Computed values

Formula  Symmetry  System  Theory  Remark  Calculated energy band gap [eV]  expt.
BaSr3Li4Sb4  C2/m  -  evGW@r2SCAN  -  1.62  -
LiYTe2  P-3m1  -  AM05  -  0.79  -
TaPt2S3Se3  P3m1  uniaxially strained by -2.4% along [1-100], zero transverse strain  r2SCAN+D3(BJ)  -  0.00  -
MgZrRuAg intermetallic  P4mm  -  HSE06 hybrid DFT  -  0.00  -
FeSi-type PtAl  -  uniaxially strained by +2.4% along [111]  TPSS  -  0.00  unstrained PtAl (cubic chiral B20 (FeSi type), P213): band gap 0 eV (metallic, no gap)
NiCuAl2 intermetallic  I-4m2  -  HSE06 hybrid DFT  -  0.00  -
silver zirconium chloride Ag2ZrCl6  R-3  +1% (0001) biaxial strain  MGGAC  -  3.07  -
Na3In2GaO6  P-31m  +2% uniaxial strain along [0001], other dimensions held  HSE06 hybrid DFT  -  3.66  -
magnesium cadmium zinc oxide MgCdZnO3  R3m  -  HSE06 hybrid DFT  -  2.07  -
Au4Cr  I4/m  -  DFT (PBEsol)  not the ground state  0.00  -
hafnium zirconium lead oxide HfZr2PbO8  I-42m  pressure: 2.5 GPa  r2SCANh  -  3.46  -
scandium zinc gallium oxide ScZn3GaO6  R3m  -  HSE06 hybrid DFT  -  3.39  -
MgHgZnS3  Cm  -  HSE06 hybrid DFT  -  2.39  -
K2CuIrH6  P-3m1  -  DD-r2SCANH  -  4.52  -
lead germanide PbGe3  R3m  lattice fixed to that of SnGe3  HISS  -  0.00  -
MoMnFeAl  P4mm  +3.6% biaxial strain in the (100) plane, other dimensions held  LAK  -  0.00  -